First-principles data

| Compound | Space group | System | Method | Remark | Result | observed |
|---|---|---|---|---|---|---|
| cuprous aluminum tetrachloride | No. 65 | at 6 GPa | PBEsol | - | volume 17.8 Å^3/atom | CuAlCl4 (Pna21) at ambient pressure: volume = 25.06 Å³/atom (293 K, diffraction) |
| Cu5FBr4 | No. 139 | at 6 GPa | r2SCAN | - | volume 17.2 Å^3/atom | - |
| rock-salt TiN | Fm-3m | -3% biaxial strain in the (001) plane | PET-MAD-S 1.6 (machine-learned potential) | - | volume 9.1 Å^3/atom | unstrained TiN (Fm-3m): volume = 9.51 Å³/atom (diffraction) |
| 19H-silicon carbide | - | +1.5% uniaxial strain along [0001] | PBEsol | - | CBM effective mass 0.41 m0 | unstrained SiC (α, P63mc): electron mass = 0.6 m_e (averaged effective mass) |
| titanium orthosilicate | No. 65 | - | LDA+U | - | calculated VBM–CBM gap 1.39 eV | - |
| B20 cobalt monosilicide | - | -1% uniaxial strain along [001] | MACE-MPA-0 (machine-learned potential) | - | energy relative to the unstrained structure 1.116 meV per atom; uniaxial stress (+ tensile, − compressive) -3.364 GPa | - |
| cubic perovskite barium zirconate | - | +0.75% uniaxial strain along [001] | PBE | doubtful | directionally averaged hole effective mass (harmonic mean) 1.233 m0 | - |
| Ge5Sn | No. 10 | +2.4% biaxial strain in the (001) plane | GFN1-xTB (tight binding) | - | volume 26.2 Å^3/atom | - |
| indium arsenate | No. 63 | - | rSCAN | - | calculated VBM–CBM gap 2.50 eV | - |
| Ga2InN3 | I4/mmm | - | PET-OMat-S (machine-learned potential) | - | lowest optical phonon frequency at Γ (imaginary shown as negative) -155.9 cm⁻¹ | - |
| Ca2ZrSnO6 | No. 123 | - | PBEsol | - | D_calc 4.779 g/cc; average nearest-neighbor distance 2.185 angstrom; unit-cell parameter a 4.075 angstrom; c-axis lattice parameter 8.080 angstrom; average nearest-neighbor distance at the 12-coordinate Ca site 2.873 angstrom | - |
| ScInGa2O6 | No. 156 | -0.5% biaxial strain in the (0001) plane | r²SCAN0 | - | calculated VBM–CBM gap 4.83 eV | - |
| SrTi2HfO6 | No. 155 | - | r2SCAN | - | electronic density of states near the Fermi level (within about 0.2 eV) 0.300 states/eV per atom; spin polarization near the Fermi level 82.96 %; largest atomic spin magnetic moment 0.585 μB | - |
| BaFe2HfO6 | No. 146 | - | PBE | - | calculated direct gap E_g,dir 0.937 eV | - |
| Re4SeTe7 | No. 156 | on the lattice of W4SeTe7 | rev-vdW-DF2 | doubtful | electronic density of states near the Fermi level (within about 0.4 eV) 0.928 states/eV per atom | - |
| cesium magnesium fluoride | No. 221 | +1.6% biaxial strain in the (001) plane | PBEsol | - | D_calc 4.808 g/cc; average nearest-neighbor distance 2.262 angstrom; shortest center-to-vertex distance in the Cs coordination polyhedron 2.954 angstrom; longest center-to-vertex distance in the Cs coordination polyhedron 2.998 angstrom; strain along the (001) plane normal -1.424 % | - |
| CuPt-ordered InGaSb2 | No. 160 | +2% biaxial strain in the (0001) plane | LDA | - | lowest optical phonon frequency at Γ (imaginary shown as negative) 35.72 cm⁻¹ | - |
| Ga2AsBi | P-4m2 | at 1.5 GPa | r2SCAN | - | electronic density of states near the Fermi level (within about 0.2 eV) 0.368 states/eV per atom; average Fermi velocity 10.59 10⁵ m/s | - |
| SrCaPt3O8 | No. 160 | -2.4% uniaxial strain along [11-20], other dimensions held | PET-OMAD-S (machine-learned potential) | - | energy relative to the unstrained structure 5.410 meV per atom; uniaxial stress (+ tensile, − compressive) -5.352 GPa | - |
| NaLiNi2O4 | No. 12 | - | PBE | - | volume 9.5 Å^3/atom | - |
| Sr3ZrTi2O9 | No. 164 | - | SevenNet-0 (machine-learned potential) | - | formation enthalpy -3.19 eV/atom | - |
| LiBi2NbO6 | No. 6 | +3% biaxial strain in the (010) plane | PBEsol | - | longest center-to-vertex distance in the Li coordination polyhedron 2.159 angstrom; strain along the (010) plane normal -2.286 % | - |
| α-lithium aluminate | - | +2.4% uniaxial strain along [1-100], other dimensions held | PBE | - | average nearest-neighbor distance 1.987 angstrom; shortest center-to-vertex distance in the Al coordination polyhedron 1.936 angstrom; longest center-to-vertex distance in the Al coordination polyhedron 1.965 angstrom | - |
| GeHfO4 | No. 186 | - | LDA | doubtful | directionally averaged hole effective mass (harmonic mean) 2.956 m0 | - |